* HoMgSn (I4/mmm): r2SCAN meta-GGA formation energy per atom -0.65 eV per atom
* orthorhombic silver chromate: r2SCAN+rVV10 formation energy per atom -1.19 eV per atom; vs measured: formation enthalpy = -731.5 kJ/mol (298 K, Barin's thermochemical tables)
* tetragonal TiV$_{2}$ (I4/mmm, #139): DFT (PBEsol) formation energy per atom 0.04 eV per atom
* Li3Sr3Zn (Imm2): r2SCAN meta-GGA formation energy per atom -0.03 eV per atom
* orthorhombic UNiGe (Pnma, #62): r2SCAN meta-GGA formation energy per atom -0.52 eV per atom
* tetragonal Sc$_{2}$MgHf (P4/mmm, #123): r2SCAN meta-GGA formation energy per atom -0.02 eV per atom
* trigonal Y$_{3}$Bi$_{2}$Te (P$\bar{3}$m1, #164): r2SCAN+rVV10 formation energy per atom -1.30 eV per atom
* trigonal Sc$_{2}$CoCuSn$_{2}$ (P3m1, #156): r2SCAN meta-GGA formation energy per atom -0.50 eV per atom
* tetragonal Ta$_{2}$Cr (I4/mmm, #139): r2SCAN+rVV10 formation energy per atom 0.06 eV per atom
* ZrFe3Si2 (Pmmn): r2SCAN meta-GGA formation energy per atom -0.46 eV per atom
* rhombohedral Ag$_{6}$(PF$_{6}$)F$_{6}$ (R$\bar{3}$, #148): r2SCAN meta-GGA formation energy per atom -1.71 eV per atom
* orthorhombic MgZn$_{2}$S$_{3}$ (Cmc2$_{1}$, #36): HSE06 hybrid DFT formation energy per atom -1.17 eV per atom
* Li4FeSbTe2O12 (P1): r2SCAN meta-GGA formation energy per atom -1.66 eV per atom
* monoclinic Bi$_{2}$FeO$_{6}$ (C2/c, #15): r2SCAN meta-GGA formation energy per atom -1.14 eV per atom
* trigonal NaAsTeO$_{6}$ (P$\bar{3}$1c, #163): r2SCAN meta-GGA formation energy per atom -1.38 eV per atom
* trigonal Cs$_{2}$TeO$_{3}$ (cesium tellurite) (P321, #150): r2SCAN meta-GGA formation energy per atom -1.61 eV per atom
* monoclinic ordered GeSe$_{0.5}$S$_{0.5}$ (P2$_{1}$/m, #11): r2SCAN+rVV10 formation energy per atom -0.24 eV per atom
* orthorhombic Tm$_{5}$Sb$_{2}$ (Cmcm, #63): r2SCAN+rVV10 formation energy per atom -0.77 eV per atom
* monoclinic AlGeO$_{3}$ (C2/m, #12): r2SCAN meta-GGA formation energy per atom -2.47 eV per atom
* tetragonal Co$_{9}$Si$_{4}$B$_{2}$ (I$\bar{4}$2m, #121): r2SCAN meta-GGA formation energy per atom -0.34 eV per atom
* monoclinic CoMnV$_{4}$O$_{12}$ (C2/m, #12): r2SCAN+U formation energy per atom -2.23 eV per atom
* tetragonal ZrTa$_{2}$Al$_{4}$ (I4/mmm, #139): r2SCAN meta-GGA formation energy per atom -0.42 eV per atom
* orthorhombic CaCo$_{2}$Ga$_{3}$ (Cmcm, #63): r2SCAN meta-GGA formation energy per atom -0.34 eV per atom
* monoclinic Ca$_{6}$Au (P2$_{1}$/m, #11): r2SCAN meta-GGA formation energy per atom -0.27 eV per atom
* triclinic LaB$_{2}$O$_{4}$Cl (P$\bar{1}$, #2): r2SCAN+rVV10 formation energy per atom -3.00 eV per atom
* hexagonal Ba$_{3}$OsN$_{3}$ (P6$_{3}$/m, #176): r2SCAN meta-GGA formation energy per atom -0.70 eV per atom
* rhombohedral SnP$_{2}$S$_{6}$ (R3, #146): r2SCAN+rVV10 formation energy per atom -0.37 eV per atom
* monoclinic AgCuGa$_{2}$Te$_{2}$S$_{2}$ (C2, #5): r2SCAN+rVV10 formation energy per atom -0.43 eV per atom
* AgAuTe (P21/c): r2SCAN meta-GGA formation energy per atom -0.10 eV per atom
* tetragonal TbAgTe$_{2}$ (P$\bar{4}$2$_{1}$m, #113): r2SCANh formation energy per atom -1.16 eV per atom
* Ti2Mo2C3 (R-3m): r2SCAN meta-GGA formation energy per atom -0.63 eV per atom
* orthorhombic LaMg$_{6}$In$_{6}$ (Immm, #71): r2SCAN meta-GGA formation energy per atom -0.26 eV per atom